rev-vdW-DF2 gives NbZrV2Se8 (P2/m) (at 1 GPa) a volume per atom of 20.9 A^3/atom. PET-OMAD-S (machine-learned potential) gives Sc₄SbTe₄ (No. 12) (+2% uniaxial strain along [001]) a volume per atom of 27.0 A^3/atom. HSE06+D3 predicts that InSH (Pm) has a volume per atom of 22.6 A^3/atom. PET-MAD-S 1.6 (machine-learned potential) predicts that Ta₄Rh (No. 87) (+3% biaxial strain in the (001) plane) has a volume per atom of 17.5 A^3/atom. EAM (force field) gives Ta₂MoCo₉ (No. 160) a volume per atom of 12.2 A^3/atom. PET-OMat-S (machine-learned potential) predicts that NiSn8 (P-62m) has a volume per atom of 26.0 A^3/atom. MACE-MPA-0 (machine-learned potential) predicts that In2AlAsSb2 (F222) (+3% uniaxial strain along [001]) has a volume per atom of 25.5 A^3/atom. Stillinger-Weber (force field) gives ordered Cd₀.₇₅Hg₀.₂₅S (No. 25) a volume per atom of 24.9 A^3/atom. HSE06 hybrid DFT predicts that Ti₂N₂S (No. 164) has a volume per atom of 11.9 A^3/atom. HSE06 hybrid DFT predicts that Li3NbS2Se2 (Cmm2) (-0.8% biaxial strain in the (100) plane) has a volume per atom of 29.2 A^3/atom. HSE06 hybrid DFT predicts that Rh₂Cu₃ (No. 166) has a volume per atom of 12.7 A^3/atom. SCAN+rVV10 predicts that C₄Te₆ (No. 14) (at 4 GPa) has a volume per atom of 22.7 A^3/atom. In experiments on C6N6Se3 (Pbca) at ambient pressure, the volume is 18.94 Å³/atom (200 K, diffraction). r2SCAN+D3(BJ) gives C6N6Se3 (P21) (at 2 GPa) a volume per atom of 14.2 A^3/atom. DFT (PBEsol) gives Pd3Ni3GeSi5 (P4mm) a volume per atom of 12.9 A^3/atom. HSE06 hybrid DFT gives CaZn2O3 (Immm) (at 20 GPa) a volume per atom of 10.3 A^3/atom. DFT-LDA gives W₂Ir₃Zn (No. 123) a volume per atom of 14.1 A^3/atom.